Computed values

We ran HSE on MnB2O4 (I-4) and found that its enthalpy of formation is -2.36 eV atom⁻¹.
We ran r2SCAN+rVV10 on orthorhombic NO3Br (Pnma) and found that its magnetic moment is 0.00 μB per atom.
We ran r²SCAN on monoclinic Ba2P7Br (P21/m) and found that its V/N is 26.3 Å³ per atom.
When tetragonal MnCoNi3Ga4 (P4/mmm) is calculated with r²SCAN, the V/N is 12.9 Å³ per atom.
When cubic KTlCl2 (Fd-3m) is calculated with r2SCAN+rVV10, the density is 4.17 g/cm3, the decomposition energy (negative if stable) is 21 meV per atom and the crystal binding energy relative to isolated atoms is 3.21 eV atom⁻¹.
We ran r²SCAN on triclinic Cr7Ni2Sb8 (P1) and found that its density is 7.08 g/cm3, its crystal binding energy relative to isolated atoms is 3.26 eV atom⁻¹ and its D(EF) is 0.414 per eV per atom.
We ran r²SCAN on KLiIn (I-42m) and found that its calculated energy gap is 0.44 eV.
We ran a fit to the RPA's screening (on r2SCAN's bands) on Ba2LaBiO6 (Fm-3m) and found that its inverse range of the dielectric screening is 1.35 Å⁻¹.
We ran r²SCAN on CaPt2Al (R-3m) and found that its magnetic moment is 0.00 μB per atom.
We ran HSE on tetragonal TlBI4 (I-42m) and found that its calculated smallest valence-to-conduction band separation at the same k-point is 3.47 eV.
We ran r²SCAN on monoclinic Na4FeO3 (Cc) and found that its V/N is 14.9 Å³ per atom. Experimentally, it has a volume of 14.99 Å³/atom (diffraction).
We ran r2SCAN+rVV10 on orthorhombic KAs (P212121) and found that its enthalpy of formation is -0.59 eV atom⁻¹. As measured, it has a formation enthalpy of -102.9 kJ/mol (298 K).
When Mo3TeSe3 (R-3) is calculated with a Pourbaix diagram (r2SCAN+rVV10, with tabulated energies of ions and oxides), the atomic fraction lost to dissolution or gas evolution at pH 0 and 0 V (excluding O and H) is 21 % and the PBR based on oxygen-containing solid products (pH 0, 0 V) is 0.0.
We ran GGA-PBE on Ag2MnTe2 (Ibam) and found that its density is 7.50 g/cm3, its decomposition energy (negative if stable) is 18 meV per atom, its crystal binding energy relative to isolated atoms is 2.86 eV atom⁻¹ and its D(EF) is 0.10 per eV per atom.
We ran PBE0 on LiPbGaF6 (P-31c) and found that its calculated smallest valence-to-conduction band separation at the same k-point is 7.44 eV, its calculated band gap with SOC is 6.68 eV, its density is 5.33 g/cm3 and its decomposition energy (negative if stable) is -13 meV per atom.
When BaCo12B6 (R-3m) (compare: mixture) is calculated with DFT-LDA, the V_LDA is 9.66 Å³ per atom, the E_form calculated within the LDA is -0.324 eV atom⁻¹ and the largest atomic magnetic moment in the local density approximation is 0.69 μB.
We ran r2SCAN+U on trigonal Cs4Co2Al2O9 (P-3) and found that its V/N is 20.5 Å³ per atom.
We ran GGA-PBE on monoclinic GeAs2O4F2 (C2/c) and found that its V/N is 19.7 Å³ per atom.
We ran r2SCAN+rVV10 on Cs2TaOI5 (I4mm) and found that its density is 4.93 g/cm3, its decomposition energy (negative if stable) is 68 meV per atom and its crystal binding energy relative to isolated atoms is 3.67 eV atom⁻¹.
When KCo3Te3 (C2/m) is calculated with r2SCAN+rVV10, the density is 5.43 g/cm3, the decomposition energy (negative if stable) is 133 meV per atom and the crystal binding energy relative to isolated atoms is 3.58 eV atom⁻¹.
When rock salt CdS (Fm-3m) is calculated with HSE06 with spin-orbit coupling, the calculated energy gap is 1.23 eV. In experiments on CdS (P63mc), the band gap is 2.4 eV (bulk).
When tetragonal CoMnSe2 (I-42d) is calculated with GGA-PBEsol, the calculated energy gap is 0.00 eV.
When LiTi2B6 (P6/mmm) is calculated with GGA-PBE, the K0 is 207 GPa.
When KMgP (P4/nmm) is calculated with DD-RSH-CAM, the calculated energy gap is 2.93 eV.